Compound; Symmetry; Case; experimental value; Theory; Remark; Result
graphite (carbon); #194; -; a = 2.46, c = 6.7 Å (graphite 2H); DFT-PBE; it relaxed far from the starting structure; "unit-cell edge length a 2.467 Å; c-axis lattice parameter 8.751 Å"
argutite (germanium oxide); -; -; shear modulus = 150 GPa (tetragonal, isotropic average), Young's modulus = 378 GPa (tetragonal, isotropic average), Poisson's ratio = 0.26 (tetragonal), C11 = 337.2 GPa (single crystal, ultrasonics), C12 = 188.2 GPa (rutile structure, 298 K), C13 = 187.4 GPa (single crystal, ultrasonics); vdW-DF-cx; -; "G_iso 130 GPa; isotropic modulus of elasticity E 328 GPa; isotropic transverse contraction ratio 0.261; c11 288 GPa; c12 178 GPa; c13 164 GPa"
alpha-indium(I) chloride; -; -; formation enthalpy = -0.9649 eV/atom (cubic, 298 K); optB88-vdW; -; formation energy per atom -1.05 eV per atom
Ca3Fe2Si3O12; #230; -; C44 = 85 GPa (andradite, garnet, single crystal, 298 K, 96 mol% andradite); PBE+D3; -; "c33 256 GPa; c44 74.2 GPa; c66 74.2 GPa"
Rb2CuCl4; Cmce; -; -; DFT-r2SCAN; -; formation energy per atom -1.64 eV per atom
ulexite (NaCaB5O6(OH)6·5H2O); -; -; -; vdW-DF2; -; "G_iso 17.4 GPa; isotropic modulus of elasticity E 45.0 GPa; isotropic transverse contraction ratio 0.292; c11 72.6 GPa; c12 17.3 GPa; c13 18.9 GPa"
Sr2SnS3F2; #62; -; -; RPBE; -; formation energy per atom -2.08 eV per atom
BaGa2Ge2O8; P21/c; -; -; RPBE; -; formation energy per atom -1.89 eV per atom
Be2SiO4 (beryllium silicate); #148; -; band gap = 8.5 eV (single crystal, 300 K, estimate from VUV reflection and luminescence excitation spectra); r2SCANh; -; calculated energy band gap 7.68 eV
CrB; Cmcm; -; -; r2SCAN0; -; Cr spin moment 2.96 μ_B
Pb2Nb2O3(SeO3)4; #15; -; -; vdW-DF-cx; -; formation energy per atom -1.51 eV per atom
chalcopyrite AgFeSe2; -; -; -; DFT-PBEsol; -; Fe spin moment 2.92 μ_B
delafossite cuprous chromite; -; -; volume = 10.91 Å³/atom (diffraction); optB86b-vdW; -; cell volume per atom 10.8 A^3/atom
strontium hexaferrite (SrFe12O19); -; -; -; PBE+U; -; formation energy per atom -1.75 eV per atom
zinc-blende cuprous bromide; -; -; C11 = 43.5 GPa, C12 = 34.9 GPa; r2SCAN+D3; -; "G_iso 10.9 GPa; isotropic modulus of elasticity E 30.6 GPa; isotropic transverse contraction ratio 0.404; c11 60.6 GPa; c12 49.0 GPa; c13 49.0 GPa"
PtS; P42/mmc; -; band gap = 0.64 eV (tetragonal, B17, polycrystal, thermal gap, p-type); HSEsol; -; calculated smallest direct gap 1.86 eV
Na6Si3OS8; #14; -; -; r2SCAN+rVV10; -; "unit-cell edge length a 6.743 Å; lattice constant b 14.239 Å; c-axis lattice parameter 17.339 Å; β 112.61 degrees"
LaB6 (lanthanum hexaboride); #221; -; Young's modulus = 479 GPa (CaB6 type), Poisson's ratio = 0.2, C11 = 453.3 GPa (single crystal, 300 K, sound velocity), C12 = 18.2 GPa (single crystal, 300 K, sound velocity); rVV10; -; "G_iso 129 GPa; isotropic modulus of elasticity E 311 GPa; isotropic transverse contraction ratio 0.202; c11 463 GPa; c12 29.2 GPa; c13 29.2 GPa"
RbBO2 (rubidium metaborate); #167; -; formation enthalpy = -971 kJ/mol (298 K); DFT-PBEsol; -; formation energy per atom -2.31 eV per atom
TiBr2; P-3m1; -; formation enthalpy = -402 kJ/mol, or -1.389 eV/atom (298.15 K); HSEsol; -; formation energy per atom -1.47 eV per atom
Fe4O5; #63; -; a = 2.891, b = 9.802, c = 12.58 Å (orthorhombic, N=3 member, X-ray diffraction, on the paper's own axes); r2SCAN+D3; -; "unit-cell edge length a 2.830 Å; lattice constant b 9.837 Å; c-axis lattice parameter 12.533 Å"
Na3VB6O13; P212121; on the r2SCAN structure; -; PBE0; it relaxed far from the starting structure; calculated energy band gap 5.95 eV
Heusler Ru2TiSn; Fm-3m; -; -; r2SCANh; -; cell volume per atom 15.1 A^3/atom
Na7Co2O6; C2/c; -; -; DFT (LDA); in its own antiferromagnetic order; magnetic moment per atom 0.00 Bohr magnetons per atom
α-cobalt diiodide; #164; -; a = 3.96, c = 6.65 Å (CdI2 type); optB88-vdW; -; "unit-cell edge length a 3.912 Å; c-axis lattice parameter 6.363 Å"
NbS2Cl2; #12; on the r2SCAN+rVV10 structure; -; DFT-HSE06; it relaxed far from the starting structure; calculated smallest direct gap 2.40 eV
titanite-type CaSi2O5; C2/c; -; bulk modulus = 178.2 GPa (titanite A2/a, isothermal, A2/a phase stable above about 0.2 GPa, K' fixed at 4, high-pressure X-ray diffraction); B3LYP, Reuss's bound, as under hydrostatic pressure; -; bulk modulus 167 GPa
Li4GeS4 (lithium thiogermanate); #62; -; volume = 18.59 Å³/atom (diffraction); vdW-DF2; -; cell volume per atom 19.7 A^3/atom
tetragonal zircon bismuth orthovanadate; -; -; -; PBE+D3; -; "G_iso 35.4 GPa; isotropic modulus of elasticity E 96.6 GPa; isotropic transverse contraction ratio 0.363; c11 198 GPa; c12 41.2 GPa; c13 85.3 GPa"
FeSi-type PtAl; -; -; -; BLYP; -; cell volume per atom 15.5 A^3/atom
CaTa4O11; P6322; -; static permittivity = 52.3 (along c, LCR meter); DFT-r2SCAN; -; static dielectric constant 37.6
WOF4 (tungsten oxide tetrafluoride); #2; -; WOF4 (C2/m): formation enthalpy = -1500 kJ/mol (alkaline hydrolysis calorimetry); PBE+U; it relaxed far from the starting structure; formation energy per atom -2.81 eV per atom